TmNi2B2C (I4/mmm): theory against experiment

Lattice constant c. Calculations give 10.49 Å with r2SCAN, 10.41 Å with PBEsol, 10.47 Å with optB86b-vdW, 10.32 Å with PBE0, 10.44 Å with vdW-DF3-opt2, 10.42 Å with revTPSS, 10.61 Å with LAK, 10.38 Å with PBE, 10.31 Å with B3LYP, 10.53 Å with rVV10, 10.39 Å with AM05, 10.31 Å with HSE06, 10.3 Å with LDA and 10.59 Å with BLYP. Measurements give 10.586 Å (295 K, neutron diffraction), 10.613 Å (diffraction) and 10.628 Å (5 K, 11B-enriched, neutron powder diffraction).

Lattice constant a. Calculations give 3.453 Å with PBEsol, 3.422 Å with LDA, 3.534 Å with PBE, 3.537 Å with B3LYP, 3.484 Å with HSE06, 3.452 Å with AM05, 3.453 Å with revPBE+D3, 3.463 Å with PBE+D3, 3.475 Å with vdW-DF3-opt2, 3.508 Å with BEEF-vdW, 3.455 Å with r2SCAN+rVV10, 3.496 Å with LAK, 3.48 Å with PBE0 and 3.462 Å with r2SCAN. Experiment gives 3.487 Å (295 K, neutron diffraction) and 3.49 Å (5 K, 11B-enriched, neutron powder diffraction).

Band gap. Calculations give 0.00 eV with PBE. Measurements give 0 eV (a metal, no gap).